- ordered Y₃Sc₀.₅Ga₀.₅N₄ (space group P2/m, No. 10), (001) plane strained biaxially by +1.5%: PBEsol volume 13.6 Å³/atom
- Al₄NP₂As (space group P3m1, No. 156), at 7.5 gigapascals: PET-MAD-S 1.6 (machine-learned potential) volume 17.1 Å³/atom
- Nb₂ZrTi₃GeSi₂ (space group Amm2, No. 38): PET-MAD-S 1.6 (machine-learned potential) volume 16.6 Å³/atom
- HfSc₂CdO₆ (space group P6̄m2, No. 187): vdW-DF3-opt1 volume 13.2 Å³/atom
- α-aluminum: PBEsol volume 16.2 Å³/atom; vs experiment: volume 16.60 Å³/atom (diffraction)
- MoOs3 (space group Pmmn), -0.75% biaxial strain in the (100) plane: HSE12s volume 13.9 Å³/atom
- PbZrSr₂O₆ (space group C2/m, No. 12): PBEsol volume 14.2 Å³/atom
- Fe2Mn2Pd3 (space group R3m): r2SCAN (remark: not the ground state) volume 14.2 Å³/atom
- NbMnSr₂O₆ (space group I4/m, No. 87): MACE-MPA-0 (machine-learned potential) volume 13.0 Å³/atom
- Ru₃WNbTa (space group P4mm, No. 99): PBEsol volume 15.3 Å³/atom
- Sn₄HfSe₁₀ (space group P3̄m1, No. 164), (0001) plane strained biaxially by -1.5%: rev-vdW-DF2 volume 25.6 Å³/atom
- Ti2Sb2TeSe (space group Imm2), at 1.5 GPa: r2SCAN volume 21.9 Å³/atom
- Ru₂BaSiP (space group I4mm, No. 107), -2% uniaxial strain parallel to [001]: PBEsol volume 19.0 Å³/atom
- TaNbCo2Ag4 (space group P-4m2): AM05 volume 14.8 Å³/atom
- MgCd₅Se₄Te₂ (space group P3m1, No. 156), -0.8% uniaxial strain parallel to [112̄0]: PBEsol volume 29.7 Å³/atom
- FeLuGe₂ (space group Cmcm, No. 63), (001) plane strained biaxially by -4.5%: r2SCAN volume 16.7 Å³/atom